SevenNet-0 (machine-learned potential) predicts that AlB2N2P (I-4m2, tetragonal) (remark: doubtful: it relaxed to a cell whose proportions differ from the given one's by over 8%) has an atomic volume of 9.1 Å^3/atom. DFT (PBEsol) predicts that face-centered cubic gold (-1% biaxial strain in the (001) plane) has an atomic volume of 17.0 Å^3/atom. As measured, unstrained Au (Fm-3m) has a volume of 16.88 Å³/atom (293 K, diffraction). DFT (PBE) predicts that α-cesium chloride (Pm-3m, cubic) has an atomic volume of 37.1 Å^3/atom. When it is measured, the volume is 34.84 Å³/atom (diffraction). PBE+D3(BJ) predicts that CuCaO2 (P4/mmm, tetragonal) (-1% biaxial strain in the (100) plane) has an atomic volume of 11.5 Å^3/atom. DFT (PBEsol) predicts that zircon-type yttrium arsenate has an atomic volume of 13.1 Å^3/atom. Experimentally, YAsO4 (I41/amd) has a volume of 12.40 Å³/atom (diffraction). r2SCAN+D3(BJ) predicts that LiZnP (F-43m) (-1% uniaxial strain along [001]) has an atomic volume of 15.0 Å^3/atom. Measurements on unstrained LiZnP (F-43m) find a volume of 16.08 Å³/atom (diffraction). DFT (PBEsol) predicts that breithauptite (nickel antimonide) (at 5 GPa) has an atomic volume of 16.2 Å^3/atom. Measurements on NiSb (P63/mmc) at ambient pressure find a volume of 17.28 Å³/atom (diffraction). PBEsol+D3(BJ) predicts that zinc blende aluminum phosphide (F-43m, cubic) (+1.2% biaxial strain in the (001) plane) has an atomic volume of 20.3 Å^3/atom. PW91 gives Al2GaScN4 (P-42m, tetragonal) (+2.4% biaxial strain in the (001) plane) an atomic volume of 12.1 Å^3/atom. DFT (PBE) predicts that PbGe (F-43m, cubic) has an atomic volume of 33.2 Å^3/atom. PW91 gives FeSi-type AlPt (at 6 GPa) an atomic volume of 14.4 Å^3/atom. DFT (PBE) predicts that hcp Re (P63/mmc) has an atomic volume of 14.9 Å^3/atom. Measurements on Re (P63/mmc) find a volume of 14.71 Å³/atom (diffraction).